ZnNi3S4 [P-43m] | PET-OMat-S (machine-learned potential) | average volume per atom 17 A^3/atom
hexagonal Nb₃AlN₂ [P6₃/mmc] | HSE06 | average volume per atom 13 A^3/atom
triclinic C₁₈H₄Cl₄As₄S₄ [P-1], at 1 GPa | r²SCAN+D3(BJ)-ATM | average volume per atom 15 A^3/atom
CaSn2Te3 [Immm] | r2SCAN | average volume per atom 33 A^3/atom
Hf2ReS3Se3 [Cm] | rVV10 | average volume per atom 22 A^3/atom
rock-salt YN [Fm-3m] | LDA | average volume per atom 14 A^3/atom [measured: volume 14.65 Å³/atom (diffraction)]
orthorhombic V₂TiReS₈ [Amm2] | rVV10 | average volume per atom 18 A^3/atom
tetragonal EuAuP [I-4m2] | HSE06 | average volume per atom 23 A^3/atom [measured: EuAuP (P63/mmc): volume 22.17 Å³/atom (diffraction)]
rhombohedral B₃Al₅Sb₇As [R3m] | PBEsol | average volume per atom 24 A^3/atom
triclinic C₂ClNO [P-1], at 1.5 GPa | PBEsol+D3(BJ) | average volume per atom 14 A^3/atom
tetragonal AgH₄WNTe₄ [I-4] | PET-OMAD-S+D3(BJ) (machine-learned potential) | average volume per atom 19 A^3/atom
rhombohedral Al₆Si₅ [R-3c], -1% uniaxial strain along [0001] | r2SCAN | average volume per atom 19 A^3/atom
rhombohedral Cd₃Hg₂SSe₄ [R3m], +2% uniaxial strain along [0001] | r2SCAN | average volume per atom 29 A^3/atom
triclinic Cu₂InAlS₂Se₂ [P1] | HSE06 | average volume per atom 22 A^3/atom
Ge2Sn2TeSSe2 [Cm], at 1 GPa | r²SCAN+rVV10 | average volume per atom 25 A^3/atom
orthorhombic Sc₂PSe [Pmmn], -0.75% biaxial strain in the (001) plane | r2SCAN | average volume per atom 19 A^3/atom
orthorhombic Sc₈AsPBi₆ [Immm], -1% biaxial strain in the (100) plane | r2SCAN | average volume per atom 25 A^3/atom
LiNbRhAl [F-43m] | MS0 | average volume per atom 14 A^3/atom
monoclinic MgZn₃Hg₂Te₆ [C2] | PET-OMAD-S (machine-learned potential) | average volume per atom 31 A^3/atom
rhombohedral HfCuF₆ [R-3] | PBEsol | average volume per atom 15 A^3/atom
Sr3GeO [Pnma], -0.75% biaxial strain in the (001) plane | CHGNet 0.3.0+D3(BJ) (machine-learned potential) | average volume per atom 25 A^3/atom [measured: unstrained Sr3GeO (Pnma): volume 25.73 Å³/atom (diffraction)]
trigonal Hg₂Zn₄SeTe₅ [P3m1] | vdW-DF-C09 | average volume per atom 30 A^3/atom
tetragonal HfZrNi₂Si₄ [P4mm], at 2 GPa | HSE06 | average volume per atom 15 A^3/atom
trigonal W₂VSe₄Te₂ [P3m1], -1% biaxial strain in the (0001) plane | rVV10 | average volume per atom 23 A^3/atom
Mg5Zr4 [I4/mmm], +1% biaxial strain in the (110) plane | HSE06 | average volume per atom 23 A^3/atom
tetragonal Ca₂Sr₂SiGe [P-4m2] | LDA | average volume per atom 32 A^3/atom
CaPdGaGe [R3m] | r2SCAN | average volume per atom 21 A^3/atom
tetragonal Ta₄MoIr₃ [I4/mmm] | PET-OMat-S (machine-learned potential) | average volume per atom 17 A^3/atom
SiBi4Te7 [P-3m1] | rev-vdW-DF2 | average volume per atom 33 A^3/atom
tetragonal Zr₂CrAg [P4/mmm] | MACE-MPA-0 (machine-learned potential) (remark: doubtful: it relaxed to a cell whose proportions differ from the given one's by over 8%) | average volume per atom 19 A^3/atom
tetragonal CdHg₄Se₂Te₃ [I-4m2] | r2SCAN | average volume per atom 33 A^3/atom
trigonal HfNb₃C₂P₂ [P3m1] | HSE06 | average volume per atom 14 A^3/atom